Simulation summary

ThMn2Si2 (I4/mmm) by PET-OMat-S (machine-learned potential) (remark: not the ground state; without LO-TO splitting) => highest zone-center phonon 374 cm⁻¹
tetragonal cobaltous fluoride (P42/mnm, no. 136) by PET-OMat-S (machine-learned potential) => bulk modulus 97 GPa; vs observed: bulk modulus 102 GPa
monoclinic S1 Se1 Sn1 (Cm, no. 8), Cm ordering, 42% unlike pairs by r²SCAN => calculated band gap 0.98 eV; vs observed: S1 Se1 Sn1 (alloy, P-3m1): band gap 1.59 eV (nanostructure, diffuse reflectance)
orthorhombic Cr1 N3 Ti1 Zr1 (Imm2, no. 44), -0.5% biaxial strain parallel to (001) by GGA-PBE => magnetic moment 0.36 μB per atom
orthorhombic Cd1 Mg6 Se8 Zn1 (Cmmm, no. 65) by r²SCAN => hole mass (harmonic mean over directions) 0.438 m_e
BiGaN2 (P4/mmm) by PET-MAD-S 1.6 (machine-learned potential) => elastic constant C44 87.35 GPa, Poisson's ratio (Hill average) 0.272, longitudinal speed of sound in a polycrystal 5.377 km/s, transverse speed of sound in a polycrystal 3.010 km/s, elastic Debye temperature 418.1 K
cubic Al1 Fe1 La2 O6 (Fm-3m, no. 225) by r2SCAN+rVV10 => magnetic moment 0.50 μB per atom
cubic Ga4 N1 (Pm-3m, no. 221) by SevenNet-l3i5 (machine-learned potential) => volume 15.3 Å³ per atom